Formula, Symmetry, System, Functional, Remark, Result, lab value
CrB (010) surface, Cmcm, -, r2SCAN meta-GGA, -, work function φ 4.34 eV, CrB (Cmcm): work function = 3 eV (thermionic emission)
Cu2ZnSiSe2S2, C2, -, HSE06 hybrid DFT, -, calculated minimum direct energy gap 2.11 eV; calculated energy gap including spin-orbit interaction 2.07 eV, -
Bi2TeS2, R3m, -, r2SCAN+D3, -, calculated isolated monolayer bandgap 1.37 eV, -
CuPt-ordered GaAlAs2, R3m, -, r2SCAN+rVV10, -, D_calc 4.52 g cm⁻³; energy relative to competing phases 3 meV/atom; atomisation energy per atom 3.75 eV/atom, -
Cd2Ge2As3P (40-1) surface, C2, -, r2SCAN+rVV10, may be polar, specific surface energy 0.83 J m-2, -
Sc4InN3, P6_3/mmc, -, HSE06 hybrid DFT, -, calculated band gap 0.00 eV, -
BaGe2P2, P4_2mc, -, r2SCAN meta-GGA, -, E_f -0.63 eV/atom, -
Mg2Au (210) surface, Pnma, -, the study of adsorption in HSE06+D4 (starting from r2SCAN's structures), -, H adsorption energy (HSE06+D4) -0.35 eV; E_ads of CO (HSE06+D4) -0.40 eV; HSE06+D4 adsorption energy difference ΔE_H* − ΔE_CO* 0.05 eV, -
Ca2ZnAs2, Ibam, (010) surface, r2SCAN meta-GGA, -, E_vac − E_VBM 3.60 eV, -
Ba8SrAu4TaO16, P1, -, r2SCAN meta-GGA, the magnetic order is undecided, net magnetization 0.03 μ_B/atom, -
Y3Sc2Sb3, P6_3/mcm, -, r2SCAN meta-GGA, -, E_f -1.07 eV/atom, -
LaCu4, I-4m2, -, r2SCAN meta-GGA, -, net magnetization 0.00 μ_B/atom, -
SrCaGe (001) surface, Pnma, -, r2SCAN+rVV10, about 0.4 eV more on a face of like energy, E_vac − E_CBM (semilocal DFT) 1.85 eV; ionization potential (semilocal DFT) 2.56 eV, -
Na3ErV2O8, P21/c, -, G0W0@r2SCAN, 4f levels left out, "calculated E_g,dir − E_g (G0W0, no excitonic effects) 0.05 eV", -
Hf2ZrAlN, Cmcm, -, r2SCAN meta-GGA, -, E_f -1.06 eV/atom, -
Sr3PbI8, P63mc, (10-12) surface, r2SCAN meta-GGA, -, specific surface energy 0.19 J m-2, -
FeCo6Al5, Cmmm, -, r2SCAN meta-GGA, -, volume 11.4 Å^3/atom, -
Zn3O(SO4)2, C2/c, -, "a hybrid's calculation of manganese's light (HSE06 ΔSCF on r2SCAN+U's structure, scaled to measurement)", -, Mn²⁺ emission energy 1.645 eV, -
Ba3YMg4, P4/mmm, -, r2SCAN meta-GGA, -, E_f -0.04 eV/atom, -
W6Fe7, R-3m, -, r2SCAN meta-GGA, -, "highest magnetic moment on any atom 2.63 μB; J_s 0.00 T; modulus of the electron spin polarization P(E_F) 0.00 %; lowest energy among non-FM spin configurations, referenced to FM -10 meV per magnetic atom", -
InTi3N2, P63/mmc, (10-11) surface, r2SCAN meta-GGA, -, specific surface energy 1.66 J m-2, -
Ca3Cu4, Immm, -, r2SCAN meta-GGA, -, E_f -0.09 eV/atom, -
Fe5Al8, I-43m, (100) surface, r2SCAN meta-GGA, -, work function φ 4.06 eV, -
Ag2CuPS4, I-4, -, r2SCANh, -, net magnetization 0.00 μ_B/atom, -
Tl2Cu2S3, Pnma, (101) surface, r2SCAN meta-GGA, -, work function φ 4.22 eV, -
AgIn3Sb2Te2, P-4m2, -, r2SCAN+rVV10, -, bulk modulus B_0 45 GPa, -
La3ZnO (101) surface, Imma, -, r2SCAN meta-GGA, -, specific surface energy 0.88 J m-2, -
AgCuCdSiS4, I-4, -, HSE06+D3, -, net magnetization 0.00 μ_B/atom, -
ZrTiInN, P-3m1, -, HSE06 hybrid DFT, -, E_f -1.14 eV/atom, -
BaAl2Sb2O7, R32, -, G0W0@r2SCAN, -, "calculated E_g,dir − E_g (G0W0, no excitonic effects) 0.25 eV", -
V5AlC2 (011) surface, Immm, -, r2SCAN meta-GGA, -, work function φ 3.87 eV, -
Mg4NiRh3 (01-18) surface, R-3m, without spin polarization, r2SCAN meta-GGA, -, specific surface energy 1.66 J m-2, -